DFT results

crystal & space group & case & measured & functional & result \\
\hline
AgTlTe & P4/nmm & - & AgTlTe (Pnma): formation enthalpy -62.8 kJ/mol (298 K, EMF) & r²SCAN & enthalpy of formation -0.25 eV atom⁻¹ \\
orthorhombic BaGa$_{2}$InSi & Fmm2 & - & - & r²SCAN & DOS within ~0.4 eV of E$_{F}$ 0.222 states/eV per atom \\
VPt & P4/mmm & +2% uniaxial strain along [001], other dimensions held & - & PET-OMat-S (machine-learned potential) & lowest optical phonon frequency at Γ (imaginary shown as negative) 153.3 cm⁻¹ \\
BeCd4SSe4 & Imm2 & - & - & r²SCAN & electron band mass 0.14 m₀ \\
tetragonal AsBa$_{2}$Rb$_{2}$Sb & P4mm & - & - & PBEsol+D3(BJ) & theoretical minimum direct band gap 0.846 eV \\
orthorhombic O$_{2}$Ti$_{3}$VZr$_{2}$ & Imm2 & - & - & PBEsol & DOS within ~0.4 eV of E$_{F}$ 0.708 states/eV per atom; polycrystalline shear modulus in the Voigt-Reuss-Hill approximation 81.05 GPa; Young's modulus (Voigt–Reuss–Hill average) 208.6 GPa; largest normal-mode wavenumber at the simulation cell's Brillouin-zone center 539.6 cm⁻¹; mixing energy relative to ZrTi$_{2}$O and ZrV$_{2}$O in the Cmmm structure -0.004 meV atom⁻¹; Poisson's ratio (Voigt–Reuss–Hill average) 0.287 \\
MoPt2Ag & P4/mmm & - & - & HSE06 & DOS within ~0.2 eV of E$_{F}$ 0.411 states/eV per atom; average Fermi velocity 6.594 10⁵ m/s \\
Ti2ZrMoC4 & Pmmm & - & - & PBEsol & V/N 10.6 Å³/atom \\